Task: estimate the SevenNet-l3i5 (machine-learned potential) result for monoclinic Ba2AgB2O6 in C2/m, monoclinic.
Answer: E_f -2.27 eV/atom

Q: What does hybrid DFT (HSE06) give for Nb2Ru in P-3m1?
A: The theoretical band gap is 0.00 eV.

Task: estimate the hybrid DFT (HSE06) result for trigonal Ru3CuAl2 in P3m1, trigonal.
Answer: elastic modulus C33 396.7 GPa, elastic modulus C44 58.23 GPa, isotropic Poisson ratio (VRH) 0.328, polycrystalline longitudinal sound velocity 6.026 km s⁻¹, shear sound speed (polycrystalline) 3.048 km s⁻¹ and Debye characteristic temperature from elastic data 427.8 K

Q: What does HSE06+BSE give for tetragonal calcium metatantalate (CaTa2O6) in P4/mmm, tetragonal (on the lattice of SrTa2O6)?
A: The electron–hole binding energy of the lowest direct excitonic state is 0.437 eV, the excitation energy of the lowest-lying bright excitonic state is 3.743 eV and the refractive index n at 589 nm with electron-hole interaction is 2.285.

Q: What does HSEsol give for La2NiSb in Pnma (-2% uniaxial strain along [001])?
A: The theoretical band gap is 0.00 eV.

Task: estimate the DFT (r2SCAN) result for cubic Ti3GaC in Pm-3m, cubic (+3% biaxial strain in the (001) plane, other dimensions held).
Answer: DOS within ~0.2 eV of E_F 0.655 states/eV per atom, elastic strain energy 30.92 meV atom⁻¹ and mean in-plane normal stress in the tension-positive convention 10.71 GPa

Task: estimate the optPBE-vdW result for orthorhombic CoAlSn in Pnma, orthorhombic.
Answer: DOS within ~0.4 eV of E_F 0.569 states/eV per atom

Task: estimate the hybrid DFT (HSE06) result for monoclinic In2AlPAs2 in Pm, monoclinic.
Answer: absorption edge at α = 10 μm⁻¹ 2.589 eV, optical reflectivity at a wavelength of 589 nm 30.48 %, optical constant n at 589 nm 3.448, imaginary refractive index (589 nm) 0.233, optical constant n at 193 nm 1.589 and imaginary refractive index (193 nm) 2.715

Q: What does DFT (r2SCAN) give for tetragonal V2MoAl in P4_2/mmc, tetragonal (-0.5% uniaxial strain along [110])?
A: The DOS within ~0.2 eV of E_F is 1.355 states/eV per atom.

Q: What does PET-OMat-S+D3(BJ) (machine-learned potential) give for In3GaN4 in I-42m?
A: The VRH shear modulus G is 65.37 GPa, the Hill-averaged Young's modulus is 169.1 GPa, the elastic modulus C11 is 188.6 GPa, the elastic modulus C12 is 111.0 GPa, the elastic modulus C13 is 110.4 GPa and the elastic modulus C33 is 185.6 GPa.

Q: What does PBEsol+U+SOC give for cubic SrPd5 in F-43m, cubic?
A: The DOS within ~0.2 eV of E_F is 0.746 states/eV per atom.

Q: What does DFT (r2SCAN) give for rhombohedral Ti2Ag5 in R-3m, rhombohedral?
A: The DOS within ~0.2 eV of E_F is 0.529 states/eV per atom.

Task: estimate the PET-OMat-S (machine-learned potential) result for tetragonal NbWGe in P4/nmm, tetragonal.
Answer: elastic modulus C11 207.3 GPa, elastic modulus C12 266.7 GPa, elastic modulus C13 117.0 GPa, elastic modulus C33 352.3 GPa and elastic modulus C44 60.36 GPa

Task: estimate the DFT (PBEsol) result for cubic Ag3TlZrS4 in P-43m, cubic (-0.5% biaxial strain in the (001) plane).
Answer: average volume per atom 25.8 Å^3/atom

Task: estimate the SG4 result for rhombohedral BeMg3S2Te2 in R3m, rhombohedral.
Answer: electron effective mass 0.24 m₀

Task: estimate the rev-vdW-DF2 result for tetragonal MnNiS2 in P-4m2, tetragonal.
Answer: E_f -0.60 eV/atom

Task: estimate the LAK result for tetragonal TiNbN2 in P4/mmm, tetragonal (+1.6% biaxial strain in the (001) plane).
Answer: DOS within ~0.2 eV of E_F 0.473 states/eV per atom and mean Fermi velocity ⟨v_F⟩ 7.758 10⁵ m/s

Task: estimate the DFT (r2SCAN) result for PdP2 in Pa-3.
Answer: average volume per atom 15.7 Å^3/atom

When PbSnO3 (Fd-3m) is measured, the band gap is 2.8 eV (powder, UV-vis diffuse reflectance).
Task: estimate the GLLB-SC result for rhombohedral lead metastannate (PbSnO3) in R-3, rhombohedral.
Answer: theoretical band gap 5.15 eV

Q: What does DFT (r2SCAN) give for tetragonal AgIn2BiSe2 in I-4m2, tetragonal?
A: The average volume per atom is 31.4 Å^3/atom.

Task: estimate the DFT (r2SCAN) result for HgBe7S5Se3 in P3m1.
Answer: absorption edge at α = 10 μm⁻¹ 4.190 eV, optical reflectivity at a wavelength of 589 nm 18.67 %, optical constant n at 589 nm 2.521, imaginary refractive index (589 nm) 0.041, optical constant n at 193 nm 3.592 and imaginary refractive index (193 nm) 1.321

Task: estimate the PBEsol+U result for a sheet of NpSO5 (+3.6% biaxial strain in its plane).
Answer: net magnetization 0.14 μB/atom

Task: estimate the PBEsol+D3 result for Ca5Bi2O2 in P4/mmm (+3.6% biaxial strain in the (001) plane, other dimensions held).
Answer: elastic strain energy 26.17 meV atom⁻¹ and mean in-plane normal stress in the tension-positive convention 4.635 GPa

Task: estimate the DFT (r2SCAN) result for cubic MnCo in Pm-3m, cubic (+1.5% uniaxial strain along [001]).
Answer: net magnetization 2.02 μB/atom

Task: estimate the DFT (PBEsol) result for orthorhombic Cr3Au5 in Cmmm, orthorhombic (remark: not the ground state).
Answer: maximum first-shell bond length around chromium 3.125 Å

Q: What does WC give for monoclinic CoNi7Si2Ge2 in Pm, monoclinic (at 15 GPa)?
A: The DOS within ~0.4 eV of E_F is 0.437 states/eV per atom.

Q: What does MACE-MPA-0 (machine-learned potential) give for orthorhombic La2FeRhGe4 in Amm2, orthorhombic?
A: The lowest zone-centre optic mode frequency (negative when imaginary) is 40.41 1/cm.

Q: What does DFT (PBEsol) give for Ge2SnTe4 in C2/m?
A: The average volume per atom is 29.0 Å^3/atom.

Task: estimate the LAK result for YAsTe in Pnma (+4.5% shear strain between [001] and [100]).
Answer: theoretical band gap 0.00 eV

Q: What does DFT (PBEsol) give for KBrCl6 in C2/m (remark: doubtful)?
A: The hole effective mass m_h* harmonically averaged over directions is 1.104 m₀.

Q: What does HSE06+D3(BJ) give for orthorhombic Mo2NbSnS8 in Amm2, orthorhombic (-1.6% uniaxial strain along [001])?
A: The average volume per atom is 18.2 Å^3/atom.

When PdSe2 (Pbca) at ambient pressure is measured, the volume is 21.20 Å³/atom (diffraction).
Q: What does SG4 give for PdSe2 in Pa-3 (at 6 GPa)?
A: The average volume per atom is 18.2 Å^3/atom.